Simulation summary

Q: What does r2SCAN+rVV10 give for CdSnS2 [Pmc21] (on the lattice of PbSnS2)?
A: The highest zone-centre vibration of the computed cell is 279.9 cm⁻¹.

Q: What does DFT (PBEsol) give for MgB2GeO6 [R-3]?
A: The volume is 9 Å³/atom.

Q: What does rVV10 give for BaScCuTe3 [P21/m] (remark: doubtful: it includes the strain energy of another functional's geometry)?
A: The formation energy is -1.1 eV/atom.

Q: What does HSE12 give for orthorhombic TaNb2Cr2Mo [No. 65] ((010) in-plane biaxial strain of +2.4%)?
A: The density of states within about 0.2 eV of the Fermi level is 0.576 states/eV per atom, the energy relative to the unstrained cell is 22.68 meV/atom and the mean in-plane stress, positive in tension is 9.079 GPa.

Task: estimate the WC result for orthorhombic VIr ([100] axis strained uniaxially by -1%).
Answer: mean Fermi velocity 2.764 10⁵ m/s

Task: estimate the DFT (r2SCAN) result for rhombohedral Al6WO12 [No. 148].
Answer: formation energy -3.0 eV/atom

Task: estimate the MACE-MPA-0 (machine-learned potential) result for monoclinic Ru3Ni2Al5 [No. 10].
Answer: formation energy -0.7 eV/atom

Q: What does DFT (PBEsol) give for tetragonal Cs2SeF2Cl4 [No. 139] ([110] axis strained uniaxially by +1.5%)?
A: The calculated band gap is 2.6 eV.

Q: What does hybrid DFT (HSE06) give for monoclinic LiCd2InTeSe3 [No. 8]?
A: The highest zone-centre vibration of the computed cell is 319.2 cm⁻¹ and the energy of mixing from LiCd2InTe4 and LiCd2InSe4 in the I-42m structure is 7.611 meV/atom.

Task: estimate the hybrid DFT (HSE06) result for SrTaN2 [R-3m] (on the lattice of CaTaN2).
Answer: calculated band gap 0.0 eV

Task: estimate the DFT-LDA result for rhombohedral SrMgNBr [No. 166].
Answer: formation energy -1.6 eV/atom

Q: What does evGW0@r2SCAN give for LiLa2CuO2S2 [P-4m2] (+1.6% biaxial strain in the (100) plane, other dimensions held)?
A: The calculated band gap is 3.6 eV.

Q: What does r2SCAN+D3(BJ) give for ScCuTe2 [P-421m]?
A: The volume is 25 Å³/atom.

Task: estimate the hybrid DFT (HSE06) result for orthorhombic Sr2Cu2Al [No. 71].
Answer: lowest optical phonon at the zone centre (negative if imaginary) 89.80 cm⁻¹

Q: What does HSE06+BSE give for zincblende BeO (under an applied pressure of 8 GPa)?
A: The binding energy of the lowest direct exciton is 0.646 eV, the energy of the lowest bright exciton is 9.212 eV and the refractive index at 589 nm with excitons is 1.816.
As measured, BeO (hexagonal, P63mc) at ambient pressure has a refractive index of 1.719 (293 K). As measured, BeO (wurtzite, P63mc) at ambient pressure has an exciton binding energy of 175 meV.

Task: estimate the WC result for KHI2 [I4/mcm] (+3% biaxial strain in the (001) plane).
Answer: calculated smallest direct gap 3.675 eV

Q: What does DFT (r2SCAN) give for orthorhombic Sn3C [No. 44]?
A: The density of states within about 0.2 eV of the Fermi level is 0.201 states/eV per atom.

Task: estimate the DFT (PBEsol) result for monoclinic ScAlPAs [No. 9].
Answer: formation energy -0.6 eV/atom

Q: What does r2SCAN+rVV10 give for rhombohedral TiZrCrMo3 [No. 160] (remark: doubtful: the average over energy may be far from the value at the Fermi level itself, and can even change the other way)?
A: The density of states within about 0.2 eV of the Fermi level is 0.550 states/eV per atom.

Q: What does DFT (PBEsol) give for monoclinic CsRbMg3SiAs4 [No. 3] (+3% [010]/[100] shear strain) (remark: doubtful)?
A: The static dielectric constant is 14.

Q: What does TM give for η-Mn3N2 ((001) in-plane biaxial strain of +1.5%)?
A: The density of states within about 0.4 eV of the Fermi level is 0.419 states/eV per atom and the largest spin moment on one atom is 3.456 μB.
Experiment gives unstrained Mn3N2 (I4/mmm) an ordered moment of 3.4 μB (for Mn, 11 K, neutron powder diffraction).

Task: estimate the DFT (r2SCAN) result for Ga4AlN5 [I-4m2].
Answer: lattice constant a 3.168 Å, lattice constant c 22.36 Å, density 5.562 g/cm³, mean distance to the nearest neighbour 1.933 Å, shortest distance from Al to its first shell of neighbours 1.897 Å and longest distance from Al to its first shell of neighbours 1.897 Å

Q: What does PET-OMat-S (machine-learned potential) give for tetragonal Sc3CoIn2 [No. 123] ((110) in-plane biaxial strain of +2.4%) (remark: without LO-TO splitting)?
A: The highest zone-center phonon frequency is 259 cm-1.

Q: What does DFT (r2SCAN) give for monoclinic AgHg2GaSe3S [No. 8]?
A: The formation energy is -0.4 eV/atom.